Computed values

Q: What does HSE06 hybrid DFT give for Mg14 O16 Ti1 V1 (space group Pmmm)?
A: The size of the largest magnetic moment inside any vanadium atomic sphere is 2.19 μB and the size of the largest magnetic moment inside any titanium atomic sphere is 1.28 μB.

Q: What does r2SCAN+U give for Cd1 F5 Ni1 (space group C2/c)?
A: The average volume per atom is 13.2 Å³/atom.

Task: estimate the r2SCAN+U+rVV10 shifted to the HSE06 gap result for Cl8 Cr1 K1 Sn2 (space group P1̄).
Answer: direct absorption edge (α = 1 μm⁻¹) 3.18 eV, calculated absorption onset energy minus bandgap 0.21 eV, direct absorption edge (α = 10 μm⁻¹) 4.40 eV, absorption coefficient at 589 nm from direct transitions 0.00 per μm and ideal solar cell efficiency η (thickness L = 0.5 μm, direct absorption) 3.1 %

Q: What does r2SCAN+U give for SrLaCoFeO6 (space group Cm)?
A: The electron effective mass along the b axis is 0.50 m_e, the conduction-band effective mass along c is 0.58 m_e and the effective mass of electrons normal to the (100) plane is 1.6 m_e.

Q: What does r2SCAN+rVV10 give for AuCl (space group I41/amd)?
A: The EFG V_zz (Cl) is -19.2 ×10²¹ V/m², the asymmetry parameter of the electric field gradient at Cl is 0.22, the Cl quadrupolar coupling magnitude is 37.9 MHz and the highest-frequency Cl NQR line is 19.1 MHz.

Q: What does r2SCAN meta-GGA give for Au1 C2 Zr4 (space group Cmcm)?
A: The number of 4d electrons per zirconium atom in filled states is 2.9, the Zr 4d-band center vs. E_F (occupied states) is -2.33 eV, the number of 5d electrons per gold atom in filled states is 9.4, the Au 5d-band center vs. E_F (occupied states) is -5.49 eV, the number of 2p electrons per carbon atom in filled states is 3.3 and the C 2p-band center vs. E_F (occupied states) is -2.84 eV.

Q: What does r2SCAN+rVV10 give for C₇H₁₀AgN₃O₃ (space group P1̄)?
A: The shortest N–H distance is 1.02 Å, the shortest C–H distance is 1.08 Å, the shortest O–N distance is 1.25 Å, the shortest C–N distance is 1.34 Å and the shortest Ag–N distance is 2.18 Å.

Q: What does r2SCAN+rVV10 give for As1 Mg1 P1 Sr2 (space group Cmc2₁)?
A: The stiffness coefficient c11 is 103 GPa, the stiffness coefficient c12 is 28.0 GPa, the stiffness coefficient c13 is 27.5 GPa, the stiffness coefficient c22 is 78.5 GPa, the stiffness coefficient c23 is 33.9 GPa and the stiffness coefficient c33 is 58.9 GPa.

Q: What does r2SCAN meta-GGA give for In2 O6 W1 (space group P2/c)?
A: The number of 2p electrons per oxygen atom in filled states is 4.9 and the band center ε_2p − E_VBM of occupied O states is -2.50 eV.

Task: estimate the r2SCAN+rVV10 result for Ni2AsTe2 (space group P63/mmc).
Answer: reflectance at 450 nm 53 %, reflectance at 550 nm 61 %, reflectance at 633 nm 60 % and reflectance at 650 nm 61 %

Q: What does r2SCAN meta-GGA give for Mg4 Pt3 Rh1 (space group I4/mmm)?
A: The maximum ρλ over the transport axes is 18.9 ×10⁻¹⁶ Ω m².

Task: estimate the r2SCAN meta-GGA result for Ag1 Cu1 F6 Sc1 (space group C2/c).
Answer: electron DOS effective mass 27 m_e, effective density of states in the conduction band at 300 K 3.5e+21 cm^-3, spacing of the two lowest conduction bands in the spin channel of the CBM 2.15 eV, effective hole mass 16 m_e, effective hole mass for density of states calculations 14 m_e and effective valence band density of states (300 K) 1.2e+21 cm^-3

Task: estimate the r2SCAN meta-GGA result for Mg2CrH6 (space group Fm-3m).
Answer: EFG V_zz (Mg) 0.00 ×10²¹ V/m², EFG V_zz (Cr) 0.00 ×10²¹ V/m², EFG V_zz (H) 0.75 ×10²¹ V/m², asymmetry parameter of the electric field gradient at H 0.00, H quadrupolar coupling magnitude 0.052 MHz and highest-frequency H NQR line 0.039 MHz

Q: What does r2SCAN+rVV10 give for lead hexaselenohypodiphosphate (space group P2₁/c)?
A: The stiffness coefficient c11 is 50.7 GPa, the stiffness coefficient c12 is 26.0 GPa, the stiffness coefficient c13 is 27.1 GPa, the stiffness coefficient c22 is 48.4 GPa, the stiffness coefficient c23 is 32.4 GPa and the stiffness coefficient c33 is 54.5 GPa.

Q: What does r2SCAN+rVV10 give for C₇H₆ClFO₃S (space group P2₁/c)?
A: The distance to the convex hull is 292 meV atom⁻¹, the cohesion energy is 4.74 eV atom⁻¹ and the density ρ is 1.77 g/cm^3.

Q: What does r2SCAN meta-GGA give for Cu4 Hf1 Sn1 (space group F4̄3m)?
A: The NN Cu–Cu separation is 2.48 Å, the shortest Cu–Sn distance is 2.92 Å and the shortest Hf–Cu distance is 2.92 Å.

Task: estimate the r2SCAN + SOC result for lacunar spinel GaV₄Se₈ (space group F4̄3m).
Answer: spin-only saturation magnetization μ₀M_s 0.22 T
As measured, GaV4Se8 (rhombohedral lacunar spinel, R3m) has a saturation moment per atom of 0.06462 μB (single crystal, in a saturating field, SQUID magnetometry).

Task: estimate the r2SCAN meta-GGA result for Mn1 Ni2 (space group Pnma).
Answer: density of states at the Fermi energy 0.56 per eV per atom

Q: What does r2SCAN+U give for Cu1 O12 P3 V2 (space group C2)?
A: The maximum ρλ over the transport axes is 603 ×10⁻¹⁶ Ω m² and the degree of transport spin polarisation is 100 %.

Q: What does r2SCAN+rVV10 give for K1 La1 S4 V1 (space group P1̄)?
A: The electron DOS effective mass is 3.4 m_e, the effective density of states in the conduction band at 300 K is 1.6e+20 cm^-3, the spacing of the two lowest conduction bands in the spin channel of the CBM is 0.03 eV, the energy of the opposite-spin conduction band minimum above the CBM is 0.61 eV, the effective hole mass is 4.5 m_e and the effective hole mass for density of states calculations is 3.7 m_e.

Task: estimate the r2SCAN meta-GGA result for Ag1 O8 V3 (space group C2/m).
Answer: E_g (r2SCAN, no SOC) 0.43 eV

Task: estimate the r2SCAN + SOC result for Cs2Ca2InCl7 (space group I4/mmm).
Answer: SOC-corrected r2SCAN band gap 4.66 eV

Task: estimate the r2SCAN meta-GGA result for C14 Laves phase HoRe₂.
Answer: stiffness coefficient c11 315 GPa, stiffness coefficient c12 182 GPa, stiffness coefficient c13 164 GPa, stiffness coefficient c33 325 GPa and stiffness coefficient c44 39.7 GPa

Q: What does r2SCAN meta-GGA give for Au1 Cu3 La2 (space group Fmmm)?
A: The DOS at the Fermi level (SOC included) is 0.58 per eV per atom.

Task: estimate the r2SCAN+rVV10 result for Ag2TeSe2S (space group Cmc21).
Answer: electron effective mass along a 0.55 m_e, conduction-band effective mass along c 1.9 m_e and electron effective mass along the b axis 2.3 m_e

Task: estimate the r2SCAN meta-GGA result for Ga1 La1 Si1 Y1 (space group Amm2).
Answer: number of 5d electrons per lanthanum atom in filled states 2.3, La 5d-band center vs. E_F (occupied states) -1.82 eV, number of 4f electrons per lanthanum atom in filled states 0.1, La 4f-band center vs. E_F (occupied states) -1.48 eV, number of 4d electrons per yttrium atom in filled states 1.9 and Y 4d-band center vs. E_F (occupied states) -1.80 eV

Task: estimate the r2SCAN+U result for triclinic bismuth nickelate.
Answer: effective valence band density of states (300 K) 1.8e+20 cm^-3, splitting between the top valence band and the next same-spin band 0.13 eV and energy separation between the spin-up and spin-down valence-band maxima 0.04 eV

Task: estimate the r2SCAN meta-GGA result for Nb1 Pd6 Pt2 (space group C2/m).
Answer: shortest Pd–Pt distance 2.73 Å, shortest Nb–Pd distance 2.74 Å and NN Pd–Pd separation 2.76 Å

Task: estimate the r2SCAN+rVV10 result for C1 F1 N2 V1 (space group Cmcm).
Answer: distance to the convex hull 245 meV atom⁻¹, cohesion energy 5.66 eV atom⁻¹ and density ρ 3.44 g/cm^3

Q: What does r2SCAN+rVV10 give for C4H6O3 (space group P21/c)?
A: The compression modulus is 14 GPa.

Task: estimate the r2SCAN meta-GGA result for YZr5 (space group P-62m).
Answer: density of states at the Fermi energy 0.69 per eV per atom

Q: What does r2SCAN+rVV10 give for Ba3 Ge2 Sb2 (space group Immm)?
A: The EFG V_zz (Ge) is -15.7 ×10²¹ V/m², the asymmetry parameter of the electric field gradient at Ge is 0.71, the Ge quadrupolar coupling magnitude is 74.2 MHz, the highest-frequency Ge NQR line is 11.8 MHz, the EFG V_zz (Sb) is 22.1 ×10²¹ V/m² and the asymmetry parameter of the electric field gradient at Sb is 0.62.